Formula	Space group	Case	Functional	Remark	Result	experiment
trigonal GaAl₄BN₆	P3m1	-	AM05	-	me* 0.32 m_e	-
tetragonal C₃Si	P4̄m2	(001) biaxial strain, ε = -2%	GFN1-xTB (tight binding)	-	average volume per atom 8.0 A^3/atom	-
orthorhombic In₃GaAsBi₃	Pmm2	-	LDA	doubtful: it includes the strain energy of another functional's geometry	formation enthalpy 0.01 eV/atom	-
tetragonal RbMnSb	P4/nmm	(001) biaxial strain, ε = +3%	PBEsol	-	average volume per atom 30.6 A^3/atom	unstrained RbMnSb (P4/nmm): volume = 31.60 Å³/atom (diffraction)
orthorhombic WNi₂Si₃	Pmc2₁	-	PBE	-	formation enthalpy -0.40 eV/atom	-
In₂GaSe₃	-	sheet, uniaxial ε = -1% along the shortest lattice translation	HSE06@PBE	-	calculated band gap Eg 2.49 eV	-
zinc-blende gallium antimonide	F4̄3m	-	PBEsol	-	average volume per atom 28.6 A^3/atom	-
tetragonal SnSi₃	P4̄m2	(110) biaxial strain, ε = -1%	GFN1-xTB (tight binding)	-	average volume per atom 23.9 A^3/atom	-
tetragonal TlAsGe₂N₄	I4̄	-	MACE-MPA-0 (machine-learned potential)	without LO-TO splitting	highest optical phonon frequency at Γ 663 cm⁻¹	-
orthorhombic Ru₄IrCu₃Al₆	Amm2	(001) in-plane biaxial strain of +1.5%, no out-of-plane cell relaxation	vdW-DF	-	electronic density of states near the Fermi level (within about 0.4 eV) 0.503 states/eV per atom	-
trigonal WMoN₂	P3̄m1	uniaxial strain ∥ [11̄00]: +3%	PET-OMAD-S (machine-learned potential)	-	E(ε) − E(0) 9.997 meV/atom; uniaxial stress σ (positive in tension) 10.72 GPa	-
tetragonal Ba₂Mn₃As₂O₂	I4/mmm	-	PBEsol	not the ground state	spin polarisation of the electronic states near the Fermi level -30.65 %; highest spin moment of any atom 2.979 μB	-
GaSBr	-	sheet, +1% equibiaxial in-plane strain	PBE0@PBE	-	calculated band gap Eg 3.17 eV	-
Bi₂OS₂	-	sheet	PBEsol	-	E_vac − E_VBM 5.09 eV	-
InAl3O6	Cm	on the lattice of InGa3O6	LAK	-	me* 0.35 m_e	-
tetragonal Pb₂ZrNbO₆	P4/mmm	uniaxial strain ∥ [001]: -0.75%	PBE	-	average strain perpendicular to the loading direction 0.202 %	-